Calculated properties

Formula  Space group  System  Method  Result  experiment
Hf2O6PbSr  Imm2  (100) in-plane biaxial strain of -1.5%  hybrid DFT (HSE06)  lattice constant a 5.846 Å; lattice constant b 7.999 Å; lattice constant c 5.726 Å; density 9.274 g/cm³; mean distance to the nearest neighbour 2.147 Å; shortest distance from O to its first shell of neighbours 2.041 Å  -
W2Pt2AlCu  P21/m  -3% biaxial strain in the (001) plane  DFT (r2SCAN)  lattice constant a 5.299 Å; lattice constant b 2.664 Å; lattice constant c 12.14 Å; density 16.44 g/cm³; mean distance to the nearest neighbour 2.620 Å; shortest distance from W to its first shell of neighbours 2.649 Å  -
bromoform (CHBr3)  P6_3  -  HSE06+D3  lattice constant a 6.460 Å; lattice constant c 7.355 Å; density 3.157 g/cm³; mean distance to the nearest neighbour 1.586 Å; shortest distance from H to its first shell of neighbours 1.084 Å; longest distance from H to its first shell of neighbours 1.084 Å  -
TaPt6Sn  P4/mmm  -3% biaxial strain in the (001) plane  DFT (r2SCAN)  lattice constant a 3.873 Å; lattice constant c 8.328 Å; density 19.54 g/cm³; mean distance to the nearest neighbour 2.738 Å; shortest distance from Sn to its first shell of neighbours 2.738 Å; longest distance from Sn to its first shell of neighbours 2.925 Å  -
chalcopyrite As2SiZn  I-42d  (110) in-plane biaxial strain of -2.4%  hybrid DFT (HSE06)  lattice constant a 5.600 Å; lattice constant c 10.66 Å; density 4.838 g/cm³; mean distance to the nearest neighbour 2.352 Å; shortest distance from Zn to its first shell of neighbours 2.422 Å; longest distance from Zn to its first shell of neighbours 2.454 Å  unstrained As2SiZn (chalcopyrite, I-42d): a = 5.61, c = 10.88 Å (298 K), density = 4.7 g/cm³
Cs2F6KMo  Fm-3m  -  hybrid DFT (HSE06)  lattice constant a 9.279 Å; density 4.280 g/cm³; mean distance to the nearest neighbour 2.357 Å  a = 9.21 Å (powder, X-ray diffraction), density = 4.32 g/cm³ (elpasolite, powder)
C4H4TlI3N2  P-1  under uniaxial strain of -0.75% in the [010] direction  r2SCAN+D3(BJ)  lattice constant a 7.432 Å; lattice constant b 9.438 Å; lattice constant c 9.601 Å; density 3.819 g/cm³; mean distance to the nearest neighbour 1.572 Å; shortest distance from N to its first shell of neighbours 1.330 Å  -
As4Ga3In4P3  R3m  -  hybrid DFT (HSE06)  lattice constant a 4.129 Å; lattice constant c 71.03 Å; density 5.041 g/cm³; mean distance to the nearest neighbour 2.489 Å; shortest distance from As to its first shell of neighbours 2.460 Å; longest distance from As to its first shell of neighbours 2.645 Å  -
Nb2PdTe6  C2/m  under uniaxial strain of -1.5% in the [010] direction  r2SCAN+rVV10  lattice constant a 13.80 Å; lattice constant b 3.521 Å; lattice constant c 11.29 Å; density 7.210 g/cm³; mean distance to the nearest neighbour 2.718 Å; shortest distance from Pd to its first shell of neighbours 2.626 Å  -
Ti3NbCu2  P4/mmm  -  DFT (PBEsol)  lattice constant a 3.158 Å; lattice constant c 8.975 Å; density 6.745 g/cm³; mean distance to the nearest neighbour 2.674 Å; shortest distance from Ti to its first shell of neighbours 2.637 Å; longest distance from Ti to its first shell of neighbours 3.158 Å  -
YScSe  P4/nmm  -  DFT (r2SCAN)  lattice constant a 4.042 Å; lattice constant c 8.047 Å; density 5.376 g/cm³; mean distance to the nearest neighbour 2.910 Å; shortest distance from Sc to its first shell of neighbours 2.858 Å; longest distance from Sc to its first shell of neighbours 2.887 Å  -
Cd3Hg3S2Te4  Pm  -  DFT (r2SCAN)  lattice constant a 7.755 Å; lattice constant b 4.504 Å; lattice constant c 11.03 Å; density 6.527 g/cm³; mean distance to the nearest neighbour 2.698 Å; β of the conventional cell 90.16 °  -